DFT results

(11-20)-oriented BeZn2S3 surface in P3m1, 5.5 Å film; DFT (LDA); electron affinity 4.1 eV
(10-10)-oriented hcp aluminum surface in P63/mmc, 14.8 Å film; DFT-PBEsol; work function 4.3 eV [experiment: Al (phase not stated): work function 4.28 eV (polycrystal or average over low-index faces)]
WSeTe in P-3m1, sheet, 1 layer; rVV10; mean distance to the nearest neighbour 2.644 Å; height between the outermost atoms 3.532 Å; lattice constant a 3.469 Å
ordered Sn0.2Si0.8C in P3m1; PBE+D3; calculated widest gap near the Fermi level 0.905 eV; calculated gap between filled and empty levels 0.905 eV
TiGeSi in F222, (110) surface, 6.4 Å film; AM05 (remark: doubtful: it includes the strain energy of another functional's geometry); surface energy 1.8 J/m²
TlIn2I3, free-standing 2D crystal; DFT-PBE; energy of formation -0.6 eV per atom
Cu2HgSiSe4 in I-4, Ga substituting for Si, 1 in 4; vdW-DF (remark: doubtful: it includes the strain energy of another functional's geometry); substitution energy -0.6 eV
MoSeTe in Pm; PET-OMAD-S+D3(BJ) (machine-learned potential) (remark: without LO-TO splitting); top optical phonon 325 cm⁻¹
Ta4NbC5 in C2/m, W substituting for Ta (site 2 of 2), 1 in 12; WC; density of states within about 0.4 eV of the Fermi level 0.328 states/eV per atom
ordered Cd0.25Mg0.75O in Cm; DFT-PBE; shortest distance between two atoms 1.960 Å
InGaSb2 in P3m1, (11-20) surface, 9.1 Å film; LAK; calculated band gap 1.2 eV [experiment: bulk Ga0.5In0.5Sb (alloy, F-43m): band gap 0.34 eV]
(0001)-oriented hexagonal sodium bismuthide surface in P63/mmc, 4.8 Å film; WC; calculated smallest direct gap 0.245 eV [experiment: Na3Bi (monolayer (single triple layer), (001) oriented, P63/mmc): band gap 0.44 eV (monolayer, film, 5 K, scanning tunnelling spectroscopy)]
MgAgAs-type LuNiSb, Hf(Lu) defect, 1 in 8; PET-OMat-S (machine-learned potential); substitution energy 0.7 eV
marshite (copper(I) iodide); DFT (LDA); calculated widest gap near the Fermi level 1.173 eV; calculated gap between filled and empty levels 1.173 eV [experiment: band gap 2.9 eV (298 K, direct)]
HfSnS4 in Pc; DFT-PBE; energy of formation -0.8 eV per atom
hafnium ditelluride (HfTe2), Va(Te)[0] defect in a sheet, 36-atom cell; DFT (LDA); work function 4.9 eV
(001)-oriented rock-salt rubidium chloride surface, 6.7 Å film; MS2; ionization potential 6.2 eV
Al2SeS, neutral Al-on-Se antisite in a sheet, 36-atom cell; revPBE+D3(BJ); net spin moment of the cell 1 μB; largest spin moment on one atom 0.201 μB
ordered Si0.5Ge0.5 in P-3m1, Va(Si)[0] defect (next to 3 Ge and 1 Si), under -1.2% of biaxial strain in the (0001) plane, 32-atom cell; DFT-PBEsol; mean outward shift of the defect site's first shell of neighbours -0.287 Å; largest shift of a host atom 0.307 Å
(11-20)-oriented Tl2VCS surface in P-6m2, 3.4 Å film; DFT (LDA); electron affinity 3.6 eV
CsKNb2O6 in P4/mmm; DFT-r2SCAN; lattice constant a 5.744 Å; lattice constant c 4.054 Å; density 5.634 g/cm³; mean distance to the nearest neighbour 2.194 Å; mean distance from Cs to its 12 nearest neighbours 2.893 Å
(001)-oriented alpha-magnesium hydride surface in P42/mnm, 9.0 Å film; PBE+D3; ionization potential 5.3 eV
(110)-oriented cubic gallium phosphide surface, 3.9 Å film; DFT-PBE; mean distance to the nearest neighbour 2.305 Å; distance between the film's outermost nuclei 2.346 Å; shortest distance between two atoms 2.305 Å
Na4SiGeSO5 in Cm; PBEsol+D3(BJ) (remark: doubtful: it includes the strain energy of another functional's geometry); energy of formation -1.9 eV per atom
cesium tin(IV) iodide (Cs2SnI6) in Fm-3m, (111) slab, 13.9 Å film; DFT-PBEsol; electron affinity 5.3 eV
lead selenide (PbSe) in Cmcm; rev-vdW-DF2; lattice constant a 4.284 Å; lattice constant b 12.01 Å; lattice constant c 4.467 Å; density 8.272 g/cm³; mean distance to the nearest neighbour 2.840 Å; mean spacing of the layers 6.002 Å [experiment: PbSe (cubic, Fm-3m): density 8.15 g/cm³]
Bi3SbTe6 in Pm; HSE06@PBE; calculated band gap 0.5 eV
(11-20)-oriented NiFe surface in P-6m2, 4.9 Å film; DFT-PBEsol; mean distance to the nearest neighbour 2.392 Å; distance between the film's outermost nuclei 3.619 Å; shortest distance between two atoms 2.384 Å
TeSe in P4/mmm, (110) surface, 11.5 Å film; optB88-vdW (remark: doubtful); density of states within about 0.2 eV of the Fermi level 0.648 states/eV per atom
TiMoC2 in R-3m, (11-20) surface, 6.1 Å film; DFT (LDA); density of states within about 0.2 eV of the Fermi level 0.532 states/eV per atom
W2Mo2S5Se3 in Cm, free-standing 2D crystal, 2 layers; r2SCAN+D3(BJ) (remark: doubtful); electron affinity 3.7 eV
MgAg in R-3m; optB88-vdW; density of states within about 0.4 eV of the Fermi level 0.293 states/eV per atom